NaNi$_{2}$SnTe$_{2}$ (space group P6$_{3}$/mmc, hexagonal) was studied in DFT (r2SCAN), where its rigidity modulus equals 26 GPa and its elastic modulus equals 68 GPa.
Within rev-vdW-DF2, Ac$_{4}$I$_{4}$O$_{3}$ (space group Pmm2, orthorhombic) is found to have a crystallographic density D$_{x}$ of 7.39 g/cm^3 and an energy relative to competing phases of 25 meV/atom.
Within hybrid DFT (HSE06), magnesium metagermanate (space group Pnma, orthorhombic) is found to have a theoretical VBM–CBM gap of 4.70 eV. Measurements on MgGeO3 (Pbca) find an optical gap of 5.68 eV (polycrystal, 295 K, diffuse reflectance).
Within DFT (r2SCAN), a neutral Zn vacancy in CaCd2Zn3 (space group Cmmm) is found to have a change in net magnetic moment per vacancy of 0.00 μB.
Within r2SCAN+U+rVV10, the copper chromate(1$\bar{1}$1) surface (space group P$\bar{1}$, triclinic) is found to have a surface energy σ of 0.40 J m-2.
Within the study of a defect (r2SCAN+rVV10, against HSE06's band edges, with one trapped carrier's self-interaction removed), a magnesium dopant on an aluminum site (Mg$_{Al}$) in Al$_{4}$Sb$_{2}$SeTe$_{2}$ (space group Cc, monoclinic) is found to have an energy of formation of the defect with the Fermi energy at the gap centre, in the growth limit that favours it of 0.78 eV.
Within DFT (r2SCAN), AsGePt (space group P2$_{1}$3, cubic) is found to have an E$_{f}$ of -0.38 eV per atom.
SrLaHfTaO7 (space group Imma) was studied in DFT (r2SCAN), where its V/N equals 14.0 Å^3/atom.